With r2SCAN+D3(BJ)-ATM, we obtain for CuSbCl4 (space group C2/m, #12) a cell volume per atom of 24.8 Å3/atom. Experimentally, NaNbO2 (P63/mmc) has a volume of 11.01 Å³/atom (diffraction). With PW91, we obtain for NaNbO2 (space group P6_3/mmc, #194) a cell volume per atom of 11.2 Å3/atom. Experiment gives SiC (R3m) at ambient pressure a volume of 10.36 Å³/atom (diffraction). With PBE, we obtain for 4H-SiC (space group P6_3mc, #186) (under 8 GPa) a cell volume per atom of 10.2 Å3/atom. Measurements on C (Fd-3m) find a volume of 5.67 Å³/atom (303 K, diffraction). Calculations on C (space group R-3m) with GFN1-xTB (tight binding) yield a cell volume per atom of 8.6 Å3/atom. Calculations on Ta3W3N4 (space group P4mm) (+1% uniaxial strain along [110]) with PBEsol yield a cell volume per atom of 11.6 Å3/atom. In experiments on unstrained Co2Al5 (P63/mmc), the volume is 13.67 Å³/atom (diffraction). Calculations on Co2Al5 (space group P6_3/mmc, #194) (biaxial ε∥ = -1.5%, (0001) plane) with PET-OMAD-S (machine-learned potential) yield a cell volume per atom of 13.2 Å3/atom. Calculations on ordered In0.25Al0.25Ga0.5As (space group Cm, #8) with PBE yield a cell volume per atom of 25.1 Å3/atom. Calculations on YScInN3 (space group Imm2, #44) with BLYP yield a cell volume per atom of 13.6 Å3/atom. Calculations on Li2FeP2S6 (space group P312) (+0.5% biaxial strain in the (0001) plane) with PBEsol yield a cell volume per atom of 18.1 Å3/atom. Calculations on LaIr3Si2 (space group P6/mmm, #191) with SevenNet-l3i5 (machine-learned potential) yield a cell volume per atom of 17.1 Å3/atom. With PBEsol, we obtain for ordered Ge0.25Si0.75O2 (space group Cmmm, #65) (biaxial ε∥ = -0.5%, (001) plane) a cell volume per atom of 8.2 Å3/atom. With PBE+SOC, we obtain for rock-salt HfC (space group Fm-3m, #225) a cell volume per atom of 12.5 Å3/atom. With GFN1-xTB (tight binding), we obtain for Ti7CN6 (space group R-3m, #166) (uniaxial strain ε = +2.4% along [0001]) a cell volume per atom of 9.4 Å3/atom. As measured, ZrSiO4 (I41/amd) has a volume of 10.91 Å³/atom (diffraction). Calculations on ZrSiO4 (space group Cmc2_1, #36) with PBEsol yield a cell volume per atom of 23.4 Å3/atom. Experimentally, Re (P63/mmc) at ambient pressure has a volume of 14.71 Å³/atom (diffraction). Calculations on hcp Re (space group P6_3/mmc, #194) (under 5 GPa) with r²SCAN yield a cell volume per atom of 14.5 Å3/atom. Calculations on LaTiO2Te (space group P4/mmm) with r²SCAN yield a cell volume per atom of 18.7 Å3/atom. With LDA, we obtain for Mo3Al (space group Immm, #71) a cell volume per atom of 14.8 Å3/atom. With PBEsol, we obtain for IrRh2Al3 (space group C2/m, #12) (biaxial ε∥ = -1.2%, (001) plane) a cell volume per atom of 13.0 Å3/atom. In experiments on ZnGeN2 (Pna21) at ambient pressure, the volume is 11.40 Å³/atom (diffraction). With PBEsol, we obtain for ZnGeN2 (space group R3m, #160) (under 12 GPa) a cell volume per atom of 10.9 Å3/atom. Calculations on Mg2ZnO3 (space group P-3m1) (+1.2% biaxial strain in the (0001) plane) with rigid-ion Morse (force field) yield a cell volume per atom of 9.5 Å3/atom. Calculations on Hg3S2Se (space group P3m1) with PET-MAD-S 1.6+D3(BJ) (machine-learned potential) yield a cell volume per atom of 26.8 Å3/atom. With PBEsol, we obtain for Hg2P3Cl (space group C2/c, #15) a cell volume per atom of 21.6 Å3/atom. Experiment gives CdTe (F-43m) a volume of 34.01 Å³/atom (diffraction). Calculations on CdTe with PBEsol yield a cell volume per atom of 34.3 Å3/atom. Calculations on ordered Cd0.25Zn0.75O (space group P3m1, #156) with PBE yield a cell volume per atom of 13.5 Å3/atom. When AuGa2 (Fm-3m) is measured, the volume is 18.57 Å³/atom (diffraction). With PET-MAD-S 1.6 (machine-learned potential), we obtain for AuGa2 (space group Fm-3m) a cell volume per atom of 18.8 Å3/atom. Calculations on ZrSiC2 (space group P63mc) with MACE-MPA-0 (machine-learned potential) yield a cell volume per atom of 13.5 Å3/atom. With AM05, we obtain for BeZnS2 (space group R3m) (+2% biaxial strain in the (0001) plane) a cell volume per atom of 17.4 Å3/atom. Calculations on PbSc2ZrO6 (space group R32, #155) with PET-OMAD-S (machine-learned potential) yield a cell volume per atom of 12.6 Å3/atom. With PBEsol, we obtain for ordered Mg0.5Zn0.5O (space group Pmn2_1, #31) (biaxial ε∥ = -0.5%, (001) plane) a cell volume per atom of 12.3 Å3/atom. With PET-OMAD-S (machine-learned potential), we obtain for Ta2NbMoC4 (space group Cm) (+1.6% biaxial strain in the (001) plane) a cell volume per atom of 11.0 Å3/atom. With PBE, we obtain for YbZnS2 (space group R-3m, #166) (under 6 GPa) a cell volume per atom of 18.1 Å3/atom. Calculations on Mn3SnC (space group Pm-3m, #221) with SevenNet-l3i5 (machine-learned potential) yield a cell volume per atom of 11.8 Å3/atom.